When zinc-blende ZnSe in F-43m (+2% biaxial strain in the (110) plane) is calculated with r2SCAN, the mean lattice thermal conductivity at 300 K is 16.72 W/(m K) and the mean lattice thermal conductivity at 300 K with a single isotope of each element is 17.82 W/(m K). Experiment gives ZnSe (F-43m) a thermal conductivity of 0.2 W/(cm K) (300 K, n-type, approximate).

When GaAl2P2As in P3m1 (at 2 GPa) is calculated with PET-OMat-S (machine-learned potential), the mean lattice thermal conductivity at 300 K is 39.76 W/(m K), the lattice thermal conductivity across the c axis at 300 K is 43.67 W/(m K), the lattice thermal conductivity along the c axis at 300 K is 31.96 W/(m K) and the mean lattice thermal conductivity at 300 K with a single isotope of each element is 40.33 W/(m K).

When chalcopyrite ZnSiN2 (+2.4% equibiaxial strain in (001)) is calculated with r2SCAN, the mean lattice thermal conductivity at 300 K is 38.78 W/(m K), the lattice thermal conductivity across the c axis at 300 K is 37.59 W/(m K), the lattice thermal conductivity along the c axis at 300 K is 41.18 W/(m K) and the mean lattice thermal conductivity at 300 K with a single isotope of each element is 40.29 W/(m K).

When trigonal ordered AlP0.5As0.5 in P3m1, No. 156 (under an applied pressure of 1 GPa) is calculated with PET-MAD-S 1.6 (machine-learned potential), the mean lattice thermal conductivity at 300 K is 65.96 W/(m K), the lattice thermal conductivity across the c axis at 300 K is 73.06 W/(m K), the lattice thermal conductivity along the c axis at 300 K is 51.76 W/(m K) and the mean lattice thermal conductivity at 300 K with a single isotope of each element is 65.96 W/(m K).

When trigonal CaZn2P2 in P-3m1, No. 164 (ε_[11-20] = +4.5%, uniaxial) is calculated with PET-MAD-S 1.6 (machine-learned potential), the mean lattice thermal conductivity at 300 K is 4.953 W/(m K), the lattice thermal conductivity across the c axis at 300 K is 5.429 W/(m K), the lattice thermal conductivity along the c axis at 300 K is 4.001 W/(m K) and the mean lattice thermal conductivity at 300 K with a single isotope of each element is 5.096 W/(m K). As measured, unstrained CaZn2P2 (P-3m1) has a thermal conductivity of 3.3 W/(m K) (295 K, experimental lattice thermal conductivity).

We ran PET-OMat-S (machine-learned potential) on zinc-blende GaN (+2% equibiaxial strain in (110)) and found that its mean lattice thermal conductivity at 300 K is 140.2 W/(m K) and its mean lattice thermal conductivity at 300 K with a single isotope of each element is 190.1 W/(m K). When unstrained GaN (P63mc) is measured, the thermal conductivity is 210 W/(m K) (300 K).

We ran PET-OMAD-S (machine-learned potential) on bromellite (BeO) (shear strain of +5.4% between the [0001] and [1-100] directions) and found that its mean lattice thermal conductivity at 300 K is 313.5 W/(m K), its lattice thermal conductivity across the c axis at 300 K is 316.8 W/(m K), its lattice thermal conductivity along the c axis at 300 K is 306.9 W/(m K) and its mean lattice thermal conductivity at 300 K with a single isotope of each element is 319.4 W/(m K). Experimentally, unstrained BeO (P63mc) has a thermal conductivity of 210 W/(m K) (300 K) and a thermal conductivity of 220 W/(m K). Experimentally, unstrained BeO (bromellite, P63mc) has a thermal conductivity of 370 W/(m K) (in the basal plane).

We ran PBEsol on orthorhombic TiGe3O8 in C222, No. 21 and found that its mean lattice thermal conductivity at 300 K is 18.12 W/(m K) and its mean lattice thermal conductivity at 300 K with a single isotope of each element is 18.44 W/(m K).

When HP3-SiS2 is calculated with r2SCAN, the mean lattice thermal conductivity at 300 K is 14.69 W/(m K), the lattice thermal conductivity across the c axis at 300 K is 13.14 W/(m K), the lattice thermal conductivity along the c axis at 300 K is 17.79 W/(m K) and the mean lattice thermal conductivity at 300 K with a single isotope of each element is 14.95 W/(m K).

We ran r2SCAN on chalcopyrite AgAlS2 (remark: doubtful) and found that its mean lattice thermal conductivity at 300 K is 1.236 W/(m K), its lattice thermal conductivity across the c axis at 300 K is 1.254 W/(m K), its lattice thermal conductivity along the c axis at 300 K is 1.201 W/(m K) and its mean lattice thermal conductivity at 300 K with a single isotope of each element is 1.241 W/(m K).

We ran PET-OMat-S+D3(BJ) (machine-learned potential) on half-Heusler TiCoAs in F-43m, No. 216 (under an applied pressure of 16 GPa) and found that its mean lattice thermal conductivity at 300 K is 46.87 W/(m K) and its mean lattice thermal conductivity at 300 K with a single isotope of each element is 47.92 W/(m K).

When trigonal GaB7N8 in P3m1, No. 156 is calculated with PBEsol, the mean lattice thermal conductivity at 300 K is 135.1 W/(m K), the lattice thermal conductivity across the c axis at 300 K is 129.4 W/(m K), the lattice thermal conductivity along the c axis at 300 K is 146.6 W/(m K) and the mean lattice thermal conductivity at 300 K with a single isotope of each element is 157.8 W/(m K).

When cubic LiZrRuAs in F-43m, No. 216 is calculated with r2SCAN, the mean lattice thermal conductivity at 300 K is 14.30 W/(m K) and the mean lattice thermal conductivity at 300 K with a single isotope of each element is 15.14 W/(m K).

We ran PET-MAD-S 1.6+D3(BJ) (machine-learned potential) on O3-NaCoO2 (-1% equibiaxial strain in (0001)) and found that its mean lattice thermal conductivity at 300 K is 47.75 W/(m K), its lattice thermal conductivity across the c axis at 300 K is 63.05 W/(m K), its lattice thermal conductivity along the c axis at 300 K is 17.14 W/(m K) and its mean lattice thermal conductivity at 300 K with a single isotope of each element is 47.78 W/(m K). Experimentally, unstrained NaCoO2 (R-3m) has a thermal conductivity of 37 W/(m K) (in the basal plane, 300 K).

We ran PET-OMAD-S (machine-learned potential) on trigonal SnGe2STe2 in P3m1, No. 156 (under an applied pressure of 2 GPa) and found that its mean lattice thermal conductivity at 300 K is 1.688 W/(m K), its lattice thermal conductivity across the c axis at 300 K is 1.644 W/(m K), its lattice thermal conductivity along the c axis at 300 K is 1.774 W/(m K) and its mean lattice thermal conductivity at 300 K with a single isotope of each element is 1.697 W/(m K).

We ran PET-OMat-S+D3(BJ) (machine-learned potential) on 1T-HfS2 in P-3m1 (at 4 GPa) and found that its mean lattice thermal conductivity at 300 K is 13.77 W/(m K), its lattice thermal conductivity across the c axis at 300 K is 17.42 W/(m K), its lattice thermal conductivity along the c axis at 300 K is 6.456 W/(m K) and its mean lattice thermal conductivity at 300 K with a single isotope of each element is 13.91 W/(m K).

When MgZn2S3 in P3m1 is calculated with r2SCAN, the mean lattice thermal conductivity at 300 K is 17.08 W/(m K), the lattice thermal conductivity across the c axis at 300 K is 18.39 W/(m K), the lattice thermal conductivity along the c axis at 300 K is 14.48 W/(m K) and the mean lattice thermal conductivity at 300 K with a single isotope of each element is 17.79 W/(m K).

When rock-salt BaTe in Fm-3m, No. 225 (under an applied pressure of 2 GPa) is calculated with PBEsol, the mean lattice thermal conductivity at 300 K is 11.12 W/(m K) and the mean lattice thermal conductivity at 300 K with a single isotope of each element is 11.41 W/(m K).

When Cd6TeSe5 in P31m is calculated with r2SCAN, the mean lattice thermal conductivity at 300 K is 4.905 W/(m K), the lattice thermal conductivity across the c axis at 300 K is 4.797 W/(m K), the lattice thermal conductivity along the c axis at 300 K is 5.123 W/(m K) and the mean lattice thermal conductivity at 300 K with a single isotope of each element is 4.967 W/(m K).

When B2NP in I-42d (-1% uniaxial strain along [100]) is calculated with PET-OMAD-S (machine-learned potential), the mean lattice thermal conductivity at 300 K is 210.2 W/(m K), the lattice thermal conductivity across the c axis at 300 K is 223.5 W/(m K), the lattice thermal conductivity along the c axis at 300 K is 183.5 W/(m K) and the mean lattice thermal conductivity at 300 K with a single isotope of each element is 225.4 W/(m K).

We ran PET-OMat-S (machine-learned potential) on ilmenite-type ZnTiO3 and found that its mean lattice thermal conductivity at 300 K is 4.168 W/(m K), its lattice thermal conductivity across the c axis at 300 K is 4.302 W/(m K), its lattice thermal conductivity along the c axis at 300 K is 3.902 W/(m K) and its mean lattice thermal conductivity at 300 K with a single isotope of each element is 4.198 W/(m K).

When alpha-PtO2 in P63mc, No. 186 (+1% equibiaxial strain in (0001)) is calculated with PET-OMat-S+D3(BJ) (machine-learned potential), the mean lattice thermal conductivity at 300 K is 254.5 W/(m K), the lattice thermal conductivity across the c axis at 300 K is 379.7 W/(m K), the lattice thermal conductivity along the c axis at 300 K is 4.010 W/(m K) and the mean lattice thermal conductivity at 300 K with a single isotope of each element is 273.9 W/(m K).

When K2NaLiSe2 in P-4m2 is calculated with PET-MAD-S 1.6 (machine-learned potential), the mean lattice thermal conductivity at 300 K is 1.347 W/(m K), the lattice thermal conductivity across the c axis at 300 K is 1.486 W/(m K), the lattice thermal conductivity along the c axis at 300 K is 1.068 W/(m K) and the mean lattice thermal conductivity at 300 K with a single isotope of each element is 1.357 W/(m K).

When tetragonal GeSi2 in I41/amd, No. 141 (ε_[100] = +1%, uniaxial) is calculated with PET-OMat-S (machine-learned potential), the mean lattice thermal conductivity at 300 K is 60.67 W/(m K), the lattice thermal conductivity across the c axis at 300 K is 71.16 W/(m K), the lattice thermal conductivity along the c axis at 300 K is 39.69 W/(m K) and the mean lattice thermal conductivity at 300 K with a single isotope of each element is 70.10 W/(m K).

When 2H-WS2 in P63/mmc (+2% biaxial strain in the (0001) plane) is calculated with PET-OMAD-S+D3(BJ) (machine-learned potential), the mean lattice thermal conductivity at 300 K is 98.14 W/(m K), the lattice thermal conductivity across the c axis at 300 K is 144.4 W/(m K), the lattice thermal conductivity along the c axis at 300 K is 5.533 W/(m K) and the mean lattice thermal conductivity at 300 K with a single isotope of each element is 122.8 W/(m K). When unstrained WS2 (P63/mmc) is measured, the thermal conductivity is 53 W/(m K) (bilayer), the thermal conductivity is 124 W/(m K) (in the basal plane, 295 K) and the thermal conductivity is 1.7 W/(m K) (along c, 295 K).

We ran PBEsol on rhombohedral ordered Cd0.2Hg0.4Zn0.4Te in R3m, No. 160 (remark: doubtful: differences from other cells or methods may come from unequal k-meshes, smearings or other settings) and found that its mean lattice thermal conductivity at 300 K is 1.887 W/(m K), its lattice thermal conductivity across the c axis at 300 K is 2.261 W/(m K), its lattice thermal conductivity along the c axis at 300 K is 1.139 W/(m K) and its mean lattice thermal conductivity at 300 K with a single isotope of each element is 1.901 W/(m K).

When monoclinic BiSbTe3 in P21/m, No. 11 is calculated with PET-OMAD-S (machine-learned potential), the mean lattice thermal conductivity at 300 K is 0.844 W/(m K) and the mean lattice thermal conductivity at 300 K with a single isotope of each element is 0.846 W/(m K). Experimentally, BiSbTe3 (R-3m) has a thermal conductivity of 1 W/(m K) (lattice part, p-type).

When tetragonal Al6PAs5 in P-4m2, No. 115 (under an applied pressure of 4 GPa) is calculated with PET-OMat-S (machine-learned potential), the mean lattice thermal conductivity at 300 K is 45.23 W/(m K), the lattice thermal conductivity across the c axis at 300 K is 48.89 W/(m K), the lattice thermal conductivity along the c axis at 300 K is 37.90 W/(m K) and the mean lattice thermal conductivity at 300 K with a single isotope of each element is 45.23 W/(m K).

When tetragonal Cu2AlBS4 in I-4, No. 82 is calculated with PET-OMAD-S (machine-learned potential), the mean lattice thermal conductivity at 300 K is 6.164 W/(m K), the lattice thermal conductivity across the c axis at 300 K is 5.880 W/(m K), the lattice thermal conductivity along the c axis at 300 K is 6.732 W/(m K) and the mean lattice thermal conductivity at 300 K with a single isotope of each element is 6.211 W/(m K).

We ran PBEsol on SrO2 in C2/c (remark: doubtful: two programs disagree under PBEsol) and found that its mean lattice thermal conductivity at 300 K is 4.514 W/(m K) and its mean lattice thermal conductivity at 300 K with a single isotope of each element is 4.522 W/(m K).

We ran PET-MAD-S 1.6 (machine-learned potential) on RbYTe2 in P63/mmc and found that its mean lattice thermal conductivity at 300 K is 2.696 W/(m K), its lattice thermal conductivity across the c axis at 300 K is 3.226 W/(m K), its lattice thermal conductivity along the c axis at 300 K is 1.637 W/(m K) and its mean lattice thermal conductivity at 300 K with a single isotope of each element is 2.726 W/(m K).

We ran r2SCAN on tetragonal Ga2GeTe in I-42d, No. 122 (remark: doubtful: two programs disagree under PBEsol) and found that its mean lattice thermal conductivity at 300 K is 10.05 W/(m K), its lattice thermal conductivity across the c axis at 300 K is 10.10 W/(m K), its lattice thermal conductivity along the c axis at 300 K is 9.963 W/(m K) and its mean lattice thermal conductivity at 300 K with a single isotope of each element is 10.35 W/(m K).